Crystal & Symmetry & System & Functional & Calculated band gap E_g [eV] & experimental value \\
\hline
chalcopyrite AgAlS2 & I-42d & - & BLYP & 1.75 & band gap 3.13 eV (single crystal, room-temperature gap) \\
EuCdGeSe4 & Ama2, #40 & on the r2SCAN+rVV10 structure & PBE0 & 2.27 & band gap 2.25 eV \\
cubic BTO & Pm-3m, #221 & - & HSE06 hybrid DFT & 3.25 & band gap 3.41 eV (thermal gap from high-temperature equilibrium conductivity (above 600 C), conductivity minimum vs PO2) \\
Cs2CuNbSe4 & Fddd, #70 & on the r2SCAN+rVV10 structure & B3LYP & 2.94 & - \\
Na2Ga2GeS6 & Fdd2 & - & optB86b-vdW & 2.59 & band gap 3.29 eV (orthorhombic) \\
chalcopyrite copper gallium telluride & I-42d, #122 & - & HSE06 hybrid DFT & 1.33 & band gap 1.2 eV \\
copper aluminate (CuAl2O4) & Fd-3m, #227 & - & HSEsol & 2.69 & - \\
Eu9MgB20O41S2 & P6_3/m, #176 & - & r2SCANh & 0.15 & - \\
Bi12TiO20 & I23 & on the r2SCAN structure & G₀W₀@r2SCAN & 3.72 & band gap 3.1 eV (optical absorption edge) \\
AgAsSe2 & R-3m, #166 & on the r2SCAN structure & PBE0 & 0.88 & AgAsSe2 (rocksalt (B1), Fm-3m): band gap 0.9 eV \\
hexaindium heptasulfide (In6S7) & P2_1/m, #11 & on the r2SCAN structure & G₀W₀@r2SCAN & 1.07 & band gap 0.64 eV (single crystal, electrical conductivity and Hall coefficient against temperature) \\
Tl2TeBr6 & P4/mnc & - & HSEsol & 2.67 & optical gap 2.06 eV (optical) \\